Computed values

AuAlAsCl in P3m1; rev-vdW-DF2; density of states within about 0.2 eV of the Fermi level: 0.412 states/eV per atom
FeCoNi<sub>6</sub> in P4/mmm, #123; PW91 (remark: doubtful: it includes the strain energy of another functional's geometry); energy of formation: -0.03 eV per atom
Pb<sub>2</sub>BiNbO<sub>6</sub> in P4/mmm, #123; DFT (PBE); energy of formation: -1.44 eV per atom
indium(II) sulfide (InS) in P6<sub>3</sub>/mmc, #194; r2SCAN+D3(BJ); energy relative to the P-6m2 structure: -0.28 meV/atom
C15 ZrFe<sub>2</sub>, -2.25% [110] uniaxial strain; EAM (force field); energy relative to the unstrained cell: 6.006 meV/atom; uniaxial stress, positive in tension: -6.270 GPa
cobalt monoarsenide (CoAs) in Cmc2<sub>1</sub>, #36; DFT (r2SCAN); density of states within about 0.4 eV of the Fermi level: 0.588 states/eV per atom
FeNiB<sub>2</sub> in I-4m2, #119, under biaxial strain of +1.2% in the (100) plane; DFT (PBE); density of states within about 0.2 eV of the Fermi level: 0.595 states/eV per atom; spin polarisation near the Fermi level: -29.20 %; largest spin moment on one atom: 1.275 μB; energy relative to the unstrained cell: 2.714 meV/atom; mean in-plane stress, positive in tension: 4.598 GPa
HfAl in P4/mmm, #123; DFT (PBE); bulk modulus: 111 GPa
hcp lanthanum metal, (0001) in-plane biaxial strain of +3%, no out-of-plane cell relaxation; DFT-LDA; calculated band gap: 0.00 eV [measured: unstrained La (Fm-3m): band gap 0 eV (a metal, no gap)]
CdZn3O4 in P3m1; DFT (PBE); energy of formation: -1.45 eV per atom
ScZnAlO<sub>4</sub> in R3m, #160, under biaxial strain of -2% in the (0001) plane; DFT (PBEsol); mean electron mass: 0.41 electron masses
Hf<sub>4</sub>TiCN<sub>4</sub> in R3m, #160; MACE-MPA-0 (machine-learned potential) (remark: without LO-TO splitting); top optical phonon: 524 cm⁻¹